* scheelite-type europium(II) molybdate: r2SCAN+U+rVV10 incompressibility 82 GPa
* HfSnO4 (P2/c), elements: metals: DFT-r2SCAN minimum anti-site pair energy 0.06 eV
* hexagonal Laves phase ZrOs2, (10-13) face: DFT-r2SCAN surface energy per unit area 2.8 J/m²
* β-silver gallate: DFT-HSE06 calculated smallest direct band-gap energy Eg,dir 1.94 eV [expt.: band gap = 2.2 eV (powder)]
* SnMoO4 (Cmmm): DFT-r2SCAN formation energy -1.9 eV/atom
* YTa(AsO4)2(SO4) (Cc): DFT-r2SCAN mass density 3.83 g/cm³, E_hull (compound itself excluded from the hull) 55 meV per atom, cohesive energy of the solid 5.34 eV/atom
* SrMg2N2 (P-3m1), (10-12) face: r2SCAN+rVV10 surface energy per unit area 1.2 J/m²
* SrBi4Te7 (P-3m1): optB86b-vdW formation energy -0.5 eV/atom
* ε-FeSi-type nickel monosilicide, (201) face, without spin polarization: DFT-PBEsol workfunction 4.8 eV [expt.: NiSi (Pnma): work function = 4.84 eV (approximate value)]
* Fe8Ni (I4/mmm): DFT-PBEsol (remark: 54% if the elements aren't told apart) area fraction of the dominant facet family in the Wulff shape 31 %
* BaZrF6 (P21/c): DFT-HSE06 calculated smallest direct band-gap energy Eg,dir 8.80 eV
* Hf5Sn2 (R-3m): DFT-r2SCAN mass density 12.35 g/cm³, E_hull (compound itself excluded from the hull) 126 meV per atom, cohesive energy of the solid 5.68 eV/atom, DOS at EF 0.94 per eV per atom